monoclinic KGdGeS$_4$ in P2$_1$ / r²SCAN+rVV10 / E$_f$: -1.46 eV per atom
monoclinic Rb$_3$Mn$_4$Fe$_2$Sb$_6$ in C2/m / r2SCAN / E$_f$: -0.33 eV per atom
tetragonal Sr$_3$VO$_4$F in I4/mcm / PBE / crystal density: 4.85 g/cm³ / decomposition energy (negative if stable): 116 meV per atom / energy of cohesion: 5.42 eV per atom / D(E$_F$): 0.06 per eV per atom
orthorhombic RbKBiAs in P2$_1$2$_1$2$_1$ / r²SCAN+rVV10 / crystal density: 4.54 g/cm³ / decomposition energy (negative if stable): 19 meV per atom / energy of cohesion: 2.36 eV per atom
KTl3F6 in R-3 / HSE06 / mean atomic volume: 20.3 A^3/atom
Ba2TiO3(TeO3) in R3 / r2SCAN / mean atomic volume: 15.2 A^3/atom
orthorhombic NaClO$_4$·H$_2$O in Pna2$_1$ / r²SCAN+rVV10 / crystal density: 2.17 g/cm³ / decomposition energy (negative if stable): 43 meV per atom / energy of cohesion: 3.19 eV per atom [experiment: NaClO4(H2O)1 (phase not stated): density = 2.02 g/cm³ (hexagonal)]
scheelite RbRuO$_4$ / r2SCAN / maximum local magnetic moment: 0.37 Bohr magnetons / magnetization: 0.00 T
orthorhombic RhNbO$_4$ in Cmm2 / r2SCAN / E$_f$: -2.06 eV per atom
monoclinic Li$_2$CrF$_6$ in P2$_1$/c / r²SCAN+U / mean atomic volume: 10.2 A^3/atom [experiment: volume = 10.38 Å³/atom (diffraction)]
CdSbO2Cl in Cmcm / r2SCAN / magnetic moment: 0.00 Bohr magnetons per atom
tetragonal V$_{12}$Ga in I4/m / PBE / mean atomic volume: 13.6 A^3/atom
CoBe4C in Cmcm / PBE / crystal density: 3.85 g/cm³ / decomposition energy (negative if stable): 41 meV per atom / energy of cohesion: 4.84 eV per atom / D(E$_F$): 0.13 per eV per atom
rhombohedral NbSBr in R3m / DD-r²SCANH with spin-orbit coupling / E$_g$^dir − E$_g$ (DD-r2SCANH): 0.02 eV
CaF2 in P63/mmc / HSE06 / magnetic moment: 0.00 Bohr magnetons per atom
tetragonal ordered Cs$_{0.5}$Rb$_{0.5}$InF$_3$ in I-4 / r2SCAN / computed band-gap energy: 3.39 eV